Calculated properties

Within phonons alone in r2SCAN, at 300 K, Zr6NiTe2 (P-62m) is found to have a mean free path of electrons at 300 K in r2SCAN of 5.8 nm.
Within r2SCAN, SrZnPF (#129) is found to have a density of 4.64 g/cm³, an energy above competing phases of -8 meV/atom and a cohesive energy of 4.00 eV/atom.
Within r2SCAN, B2 YIn is found to have a volume of 26.5 Å³ per atom. When it is measured, the volume is 27.65 Å³/atom (diffraction).
Within HSE06, NaSnP (#186) is found to have a computed least direct gap of 1.73 eV.
LiSbO₂ (#15) was studied in derived from perturbation theory for the dielectric response (r2SCAN), where its birefringence within the layers equals 0.100.
Li₂NiN (#164) was studied in r2SCAN, where its density equals 3.37 g/cm³ and its cohesive energy equals 3.56 eV/atom.
Within r2SCAN, Sc₂Mo₂AlC₂N (#194) is found to have a volume of 12.4 Å³ per atom.
Within r2SCAN+rVV10, Ca₃GeSe₄ (#31) is found to have a density-of-states mass of the electrons of 0.39 mₑ, an electron mass in the lightest direction of 0.18 mₑ, an electron mass in the heaviest direction of 1.04 mₑ, an electrons' distance to the next band at their edge of 0.24 eV, a density-of-states mass of the holes of 0.25 mₑ and a hole mass in the lightest direction of 0.22 mₑ.
Within HSE06, Ba2PtHfO6 (Fm-3m) is found to have a volume of 13.6 Å³ per atom.
Within r2SCAN, NbOCl₃·H₂O (#1) is found to have a highest vibration at Γ, without the longitudinal shift of 3616 cm⁻¹, a strongest Raman line between 700 and 1400 cm⁻¹ of 722 cm⁻¹, a scattering efficiency of the strongest Raman line between 700 and 1400 cm⁻¹ of 1011.1 10⁻⁹ per cm and steradian, a scattering efficiency of all the Raman lines between 700 and 1400 cm⁻¹, longitudinal ones aside of 1590.8 10⁻⁹ per cm and steradian and a share of the strongest Raman line between 700 and 1400 cm⁻¹ in the spectrum's area of 35 %.
Within PBEsol, NaGaI₃Cl (#14) is found to have a formation energy of -0.92 eV per atom.
Within HSE06, KBrO₃ (#160) is found to have a static dielectric constant of 6.3. When it is measured, the static permittivity is 7.3 (295 K, dielectric measurement at 2 MHz).
TaGaAl₂ (#139) was studied in r2SCAN, where its formation energy equals -0.35 eV per atom.
Within r2SCAN, Li8AlN (P3m1) (wavelength: 800, thickness: 10) is found to have a width of the clear window above the lowest plasmon of 3.52 eV, a reflectance at 800 nm of 91 %, a plasmonic quality −ε1/ε2 at 800 nm of 4.64, a lightness L* of 97, a yellowness b* of 4 and a chroma C* of 4.
Within r2SCAN, CsAgZrS₃ (#63) is found to have an electronic permittivity of 6.57, a lowest optical vibration at Γ of -94 cm⁻¹ and a highest vibration at Γ, with the longitudinal shift of 315 cm⁻¹.
Within r2SCAN+rVV10, Ti₃PdN (#140) is found to have a highest plasma frequency of 3.30 eV and a ratio of the highest to the middle plasma frequency of 1.7.
Within r2SCAN, YScGeH (#139) is found to have a density of 4.91 g/cm³, a cohesive energy of 4.39 eV/atom and a states at Fermi level of 0.384 per eV per atom.
Within HSE06, Cd2Ti3O8 (C2/m) is found to have a computed least direct gap of 4.24 eV.
Within r2SCAN, Ba₄Pt₃Si (#187) is found to have a volume of 36.3 Å³ per atom.
Within r2SCAN, Ba₂FeTaO₆ (#166) is found to have a density of 7.50 g/cm³, an energy above competing phases of -37 meV/atom and a cohesive energy of 6.30 eV/atom.
Tl₂MnReCl₆ (#87) was studied in r2SCAN+rVV10, where its volume equals 23.3 Å³ per atom.
PbBi₂Si₂O₈ (#166) was studied in r2SCAN+rVV10, where its density equals 8.28 g/cm³, its energy above competing phases equals 133 meV/atom and its cohesive energy equals 5.18 eV/atom.
Within TASK, Na₂Li₄Br₃Cl₃ (#156) is found to have a computed excess of the least direct gap over the band gap in TASK of 0.00 eV.
Ca₂NbN₃ (#2) was studied in r2SCAN, where its electron effective mass equals 0.45 electron masses.